{"compound": "ReMoS₃Te", "space_group": "P3m1", "method": "r2SCAN+rVV10", "formation enthalpy [eV atom⁻¹]": -0.6}
{"compound": "TaNbCSe₂", "space_group": "P3m1", "method": "HSE06+D3(BJ)", "formation enthalpy [eV atom⁻¹]": -0.9}
{"compound": "YScN2", "space_group": "Pmmn", "method": "PET-OMat-S+D3(BJ) (machine-learned potential)", "formation enthalpy [eV atom⁻¹]": -2.0}
{"compound": "TiRu", "space_group": "P4/mmm", "method": "SOGGA", "formation enthalpy [eV atom⁻¹]": -0.7, "experiment": "TiRu (Pm-3m): formation enthalpy = -154 kJ/mol, or -0.798 eV per atom (by calorimetry)"}